Calculated properties

Crystal; Symmetry; Case; Functional; Remark; Result; measured
tetragonal SrHfO₃; -; -; DFT-LDA; -; computed bandgap 3.98 eV; SrHfO3 (cubic perovskite, Pm-3m): band gap 6.1 eV
LaIrSi3; I4mm; (100) surface, 8.5 Å film; SevenNet-0 (machine-learned potential); -; γ_surf 1.01 J m-2; -
tetradymite-type Sb₂SeTe₂; -; 2D slab, thickness 1 layer; r2SCAN+D4; -; computed minimum vertical band gap 1.075 eV; bulk Sb2SeTe2 (R-3m): band gap 0.34 eV (296 K, optical transmission)
(001) Ta₂NbC₃ surface; Immm; 14.3 Å thin film; DFT-LDA; doubtful: it includes the strain energy of another functional's geometry; γ_surf 3.84 J m-2; -
NbSiC2; P63mc; (10-10) surface, 5.5 Å film; PET-MAD-S 1.6 (machine-learned potential); -; γ_surf 1.76 J m-2; -
Na₂TaNbO₆; R3; -; MACE-MPA-0+D3(BJ) (machine-learned potential); -; enthalpy of formation -2.72 eV atom⁻¹; -
(112̄0) Y₂ScAlO₆ surface; P6̄m2; 7.0 Å thin film; HSE03; -; E_vac − E_CBM 1.61 eV; -
MgNi₄S₈; R3̄m; Vac_{S} (q = 0) (3-fold site), 26 atoms per supercell, pure elements as reference; GGA-PBE; -; ΔEf 0.31 eV; -